Cs2TiCl6 (Fm-3m): calculated and measured properties

Density
- calculated, HSEsol: 3.25 g/cm³
- calculated, PBE: 2.94 g/cm³
- calculated, PBEsol: 3.317 g/cm³
- calculated, r2SCAN: 3.174 g/cm³
- calculated, r2SCAN+rVV10: 3.34 g/cm³
- calculated, r2SCAN+U+rVV10: 3.34 g/cm³
- experiment: 3.28 g/cm³ (298 K)

Formation energy
- calculated, PET-MAD-S 1.6+D3(BJ) (machine-learned potential): -2.223 eV/atom
- calculated, PBEsol: -1.939 eV/atom
- calculated, PBE: -1.902 eV/atom
- calculated, r2SCAN+D3(BJ): -2.216 eV/atom
- calculated, BEEF-vdW: -2.022 eV/atom
- calculated, r2SCAN+rVV10: -2.236 eV/atom
- calculated, LDA: -2.098 eV/atom
- calculated, HSEsol: -2.04 eV/atom
- calculated, r2SCAN+U+rVV10: -2.119 eV/atom
- calculated, mBEEF: -2.136 eV/atom
- calculated, WC: -1.925 eV/atom
- calculated, PET-MAD-S 1.6 (machine-learned potential): -2.169 eV/atom
- calculated, PET-OMAD-S (machine-learned potential): -1.921 eV/atom
- calculated, r2SCAN: -2.158 eV/atom
- experiment: -1797 kJ/mol, or -2.069 eV/atom (formation enthalpy)

Lattice constant a
- calculated, PBEsol: 10.18 Å
- calculated, r2SCAN: 10.31 Å
- calculated, PBE: 10.57 Å
- experiment: 10.24 Å
- experiment: 10.22 Å (K2PtCl6 type)
- experiment: 10.23 Å